Lattice constant c: theory against experiment

EuIr3Ge7 (R-3c)
- calculated, PBE+U: 21.08 Å
- experiment: 20.758 Å (X-ray powder diffraction)

LiCdCrF6 (P-31c)
- calculated, PBE+U: 9.723 Å
- experiment: 9.495 Å (powder X-ray diffraction)

Cu2CoSnSe4 (I-42m)
- calculated, r2SCAN meta-GGA: 11.28 Å
- calculated, DFT (PBEsol): 11.03 Å
- experiment: 11.33 Å (295 K, powder XRD)
- experiment: 11.329 Å (tetragonal)

ErMn6Ge6 (P6/mmm)
- calculated, DFT (PBE): 8.115 Å
- experiment: 8.142 Å

C16 Zr2Ni
- calculated, DFT (PBEsol): 5.138 Å
- calculated, DFT-LDA: 5.076 Å
- calculated, r2SCAN meta-GGA: 5.242 Å
- calculated, HSE06 hybrid DFT: 5.353 Å
- calculated, PBE0: 5.293 Å
- experiment: 5.267 Å (CuAl2 (C16) type, 298 K)
- experiment: 5.266 Å (diffraction)
- experiment: 5.259 Å (303 K, powder XRD)

CsCu3O2 (P-3m1)
- calculated, HSE06 hybrid DFT: 5.595 Å
- calculated, r2SCAN meta-GGA: 5.591 Å
- experiment: 5.442 Å (diffraction)

hexagonal Li3P (P63/mmc)
- calculated, DFT (PBEsol): 7.505 Å
- calculated, HSE06 hybrid DFT: 7.517 Å
- calculated, r2SCAN meta-GGA: 7.547 Å
- calculated, DFT (PBE): 7.555 Å
- experiment: 7.579 Å (Na3As type)
- experiment: 7.594 Å (Na3As type)
- experiment: 7.595 Å (Na3As type)
- experiment: 7.6 Å (DO18)

β-Cr2N (P-31m)
- calculated, DFT (PBEsol): 4.358 Å
- calculated, r2SCAN meta-GGA: 4.38 Å
- experiment: 4.429 Å
- experiment: 4.49 Å (hexagonal)
- experiment: 4.472 Å (N sites partially disordered)